Computed values

orthorhombic gallium(III) oxide [Pnma, no. 62] (uniaxial strain ε = +2.25% along [100]) was studied in r2SCAN+D3(BJ), where its V/N equals 11.4 Å3/atom. In experiments on unstrained Ga2O3 (C2/m), the volume is 10.44 Å³/atom (273 K, diffraction).